triclinic Ac6PtI10 in P-1, triclinic by r2SCAN+rVV10 => density 6.06 g cm⁻³, cohesive energy of the solid 4.16 eV atom⁻¹
orthorhombic manganous sulfate in Fdd2, orthorhombic by r2SCAN+U => formation energy from the elements -1.83 eV atom⁻¹; vs experiment: MnSO4 (Cmcm): formation enthalpy -254.6 kcal/mol, or -1.8401 eV/atom (298 K, evaluated from literature data)
monoclinic Rb3Co2O5 in Pm, monoclinic by r2SCAN+U => volume 18.5 Å3/atom
trigonal Gd3Ag2In in P-3m1, trigonal by r2SCAN => formation energy from the elements -0.37 eV atom⁻¹
KAl(SO4)2 in C2/m by HSE06 => volume 13.4 Å3/atom; vs experiment: KAl(SO4)2 (P321): volume 12.72 Å³/atom (diffraction)
rhombohedral Li7O2N in R3m, rhombohedral by HSE06 => formation energy from the elements -1.16 eV atom⁻¹
tetragonal strontium silicofluoride in I4/m, tetragonal by an optimally tuned hybrid (PBE-based, with a spin-orbit correction) => calculated direct–fundamental bandgap difference (optimally tuned hybrid functional) 0.00 eV
orthorhombic magnesium tin nitride in Pmn2_1, orthorhombic by r2SCANh => calculated smallest direct gap 1.26 eV, calculated electronic band gap Eg with SOC included 1.23 eV, density 5.09 g cm⁻³, energy relative to competing phases 112 meV/atom; vs experiment: MgSnN2 (alloy, Fm-3m): band gap 2.3 eV